compound	space group	case	observed	theory	remark	V/N [Å³/atom]
HfWSe5	I4mm, no. 107	-	-	DFT (PBE)	-	40.8
TaPtS4	P2/m, no. 10	-	-	PBE+D3(BJ)	-	19.1
Fe4Co3Ni	Pmm2	-2% biaxial strain in the (010) plane	-	DFT (PBEsol)	doubtful	10.1
Mn3Fe3SnGe	P-6m2	at 10 GPa	-	CHGNet 0.3.0 (machine-learned potential)	-	11.8
ordered Sn0.5Ge0.5Te	R-3m, no. 166	-	-	MACE-MPA-0 (machine-learned potential)	-	29.8
BFO (BiFeO3)	R3m, no. 160	-	BiFeO3 (R3c): volume = 12.40 Å³/atom (10 K, diffraction)	DFT (PBE)	-	13.3
ordered Ge0.5Sn0.5S	P4mm, no. 99	external pressure of 4 GPa	-	rev-vdW-DF2	-	20.8
ordered WS0.5Te1.5	P3m1, no. 156	-	-	rev-vdW-DF2	-	23.3
ordered GaSe0.5S0.5	P-6m2, no. 187	-	-	SevenNet-0+D3(BJ) (machine-learned potential)	-	23.2
trigonal barium disilicide	-	external pressure of 1 GPa	BaSi2 (P-3m1) at ambient pressure: volume = 25.20 Å³/atom (diffraction)	DFT (PBEsol)	-	24.2
ordered Sn0.5Ge0.5S0.5Se1.5	P3m1, no. 156	uniaxial [1-100] strain of +2%	-	PET-MAD-S 1.6+D3(BJ) (machine-learned potential)	-	23.9
vanadium(V) oxide (V2O5)	Pbam, no. 55	external pressure of 10 GPa	V2O5 (Pmmn) at ambient pressure: volume = 12.80 Å³/atom (292 K, diffraction)	DFT (PBEsol)	-	10.3
hcp Ru	P63/mmc	-	volume = 13.55 Å³/atom (diffraction)	GFN1-xTB (tight binding)	-	14.1
h-scandium mononitride	P6_3/mmc, no. 194	-	ScN (Fm-3m): volume = 10.94 Å³/atom (diffraction)	DFT-LDA	-	12.8
fcc nickel	-	(111) in-plane biaxial strain of +2.4%	unstrained Ni (Fm-3m): volume = 10.94 Å³/atom (diffraction)	DFT (PBE)	-	11.2
2H beta-gallium(II) selenide	-	P63/mmc symmetry prior to optimization	volume = 24.24 Å³/atom (diffraction)	DFT-LDA	-	23.6
ordered Zr0.75Ti0.25N	P4/mmm, no. 123	-	-	PET-OMAD-S (machine-learned potential)	-	11.2
YInN2	P2_1/m, no. 11	(010) in-plane biaxial strain of -1.5%	-	DFT (r2SCAN)	-	13.5
TiNbN2	R-3m, no. 166	-	-	DFT (PBE)	-	10.2
HoV4Si8	I4/mmm, no. 139	-	-	DFT (PBE)	-	14.3
WTaAl10	P312	-	-	DFT-LDA	-	15.2
tantalum mononitride (TaN)	P6_3/mmc, no. 194	-	volume = 9.89 Å³/atom (diffraction)	DFT (r2SCAN)	-	10.7
AuAg2Sb2	Aea2, no. 41	-	-	DFT (PBEsol)	-	22.0
Li3In	Fm-3m	-3% uniaxial strain along [110]	-	SevenNet-0 (machine-learned potential)	-	18.5
CdSn3Te4	P-43m, no. 215	-	-	SevenNet-l3i5 (machine-learned potential)	-	45.2
KAlHf2O6	Amm2, no. 38	-	-	DFT (PBEsol)	-	17.7
D022 tantalum trialuminide	-	uniaxial [110] strain of +1%	unstrained TaAl3 (I4/mmm): volume = 15.75 Å³/atom (293 K, diffraction)	DFT (PBEsol)	-	15.7
CaBe2Ge2-type SrPt2As2	-	(100) in-plane biaxial strain of -1.6%	-	DFT (PBEsol)	-	19.4
RhCu	R-3m	at 12 GPa	-	DFT-LDA	-	11.8
body-centered cubic palladium	-	-	Pd (Fm-3m): volume = 14.75 Å³/atom (diffraction)	EAM (force field)	-	14.7
MgTi2O4	Fd-3m, no. 227	(001) in-plane biaxial strain of -1%	-	DFT (r2SCAN)	-	10.8
WFeCu2Sb2	P4mm, no. 99	uniaxial [110] strain of +1.5%	-	PET-OMat-S (machine-learned potential)	-	16.6